First-principles data

Task: estimate the Tersoff (force field) result for tetragonal ordered Si0.5Ge0.5 (I-4m2) (+2% [110] uniaxial strain) (remark: without LO-TO splitting).
Answer: highest Γ-point phonon frequency 504 cm⁻¹
Experimentally, Si0.5Ge0.5 (diamond-type random alloy, Fd-3m) has a highest zone-centre phonon of 490 cm⁻¹ (film, 300 K, Raman scattering).

Task: estimate the DFT (LDA) result for α-SnSe (Pnma) (-2.4% biaxial (100) strain at constant perpendicular cell length) (remark: without LO-TO splitting).
Answer: highest Γ-point phonon frequency 179 cm⁻¹

Task: estimate the DFT (LDA) result for 1T-TiS2 ((0001) biaxial strain, ε = +1%) (remark: without LO-TO splitting).
Answer: highest Γ-point phonon frequency 380 cm⁻¹

Task: estimate the DFT-PBEsol result for Sc5AlN6 (P-6m2) (remark: without LO-TO splitting).
Answer: highest Γ-point phonon frequency 769 cm⁻¹

Task: estimate the EAM (force field) result for rhombohedral PdFe (R-3m) (remark: without LO-TO splitting).
Answer: highest Γ-point phonon frequency 245 cm⁻¹

Task: estimate the PET-MAD-S 1.6 (machine-learned potential) result for trigonal PbSi4C4Sn (P3m1) (remark: without LO-TO splitting).
Answer: highest Γ-point phonon frequency 889 cm⁻¹

Q: What does MACE-MPA-0 (machine-learned potential) give for tetragonal ordered PbS0.5Se0.5 (P4/mmm) (remark: without LO-TO splitting)?
A: The highest Γ-point phonon frequency is 91 cm⁻¹.

Q: What does DFT-PBE give for TiO2 (anatase) ((001) biaxial strain, ε = -1.2%) (remark: without LO-TO splitting)?
A: The highest Γ-point phonon frequency is 629 cm⁻¹.
When unstrained TiO2 (anatase, I41/amd) is measured, the highest zone-centre phonon is 639 cm⁻¹ (powder, Raman).

Q: What does PBE+D3(BJ) give for CdI2-type MgBr2 ((0001) biaxial strain, ε = +1%) (remark: without LO-TO splitting)?
A: The highest Γ-point phonon frequency is 296 cm⁻¹.

Task: estimate the SevenNet-l3i5 (machine-learned potential) result for Hf3TiO8 (I-42m) (remark: without LO-TO splitting).
Answer: highest Γ-point phonon frequency 717 cm⁻¹

Q: What does PET-OMAD-S (machine-learned potential) give for rhombohedral SnPb4CGe4 (R3m) (remark: without LO-TO splitting)?
A: The highest Γ-point phonon frequency is 439 cm⁻¹.

Task: estimate the GFN1-xTB (tight binding) result for In2PAs (P-4m2) (+2% biaxial strain in the (110) plane, other dimensions held) (remark: without LO-TO splitting).
Answer: highest Γ-point phonon frequency 305 cm⁻¹

Task: estimate the SevenNet-l3i5 (machine-learned potential) result for a 2D sheet of TiSTe (remark: without LO-TO splitting).
Answer: highest Γ-point phonon frequency 310 cm⁻¹

Q: What does DFT-PBE give for orthorhombic BaTiO3 ((100) biaxial strain, ε = +1.2%) (remark: without LO-TO splitting)?
A: The highest Γ-point phonon frequency is 572 cm⁻¹.
As measured, unstrained BaTiO3 (Amm2) has a highest zone-centre phonon of 532 cm⁻¹ (Raman scattering).

Task: estimate the DFT-r2SCAN result for GaIn3Sb4 (Amm2) (remark: without LO-TO splitting).
Answer: highest Γ-point phonon frequency 193 cm⁻¹

Task: estimate the DFT-PBEsol result for Al3PAs2 (P3m1) (+1.5% biaxial strain in the (0001) plane, other dimensions held) (remark: without LO-TO splitting).
Answer: highest Γ-point phonon frequency 415 cm⁻¹